Computed values

hexagonal Cs3MnF5 (P63/mcm) by r²SCAN+U → crystal density 4.74 g/cm^3, energy relative to the most stable decomposition products 144 meV/atom
triclinic Cr2O5·H2O (P1) by DFT (r2SCAN) → cell volume per atom 11.1 Å3/atom
orthorhombic FeCoIr2 (Pmma), transition: Néel by r²SCAN linear response, Monte Carlo → Néel temperature from linear-response theory 1264 K
monoclinic LiScBr4 (P2/c) by r²SCAN+rVV10 → cell volume per atom 26.3 Å3/atom
hexagonal CoReCl6 (P-6) by r²SCAN+U+rVV10 → net magnetic moment μ 0.00 Bohr magnetons per atom
cubic Li2MgC (Fm-3m) by DFT (r2SCAN) → crystal density 2.09 g/cm^3, crystal binding energy relative to isolated atoms 2.57 eV/atom, DOS at EF 0.012 per eV per atom
triclinic HgAuF4 (P-1) by hybrid DFT (HSE06) → calculated smallest direct gap 3.00 eV
cubic HgTe (Pm-3n) by hybrid DFT (HSE06) → calculated band-gap energy 0.00 eV; vs experimental value: HgTe (F-43m): band gap 0 eV (a semimetal, at an unstated temperature)
monoclinic RbBaTaO4 (P21/m) by hybrid DFT (HSE06) → net magnetic moment μ 0.00 Bohr magnetons per atom
hexagonal Ba3Zr3O6(BO3)2 (P-62m) by DFT (r2SCAN) → net magnetic moment μ 0.00 Bohr magnetons per atom
hexagonal EuAgBi (P63mc) by DFT (r2SCAN) → bulk modulus 46 GPa
hexagonal YAlSi (P-62m) by DFT (r2SCAN) → net magnetic moment μ 0.00 Bohr magnetons per atom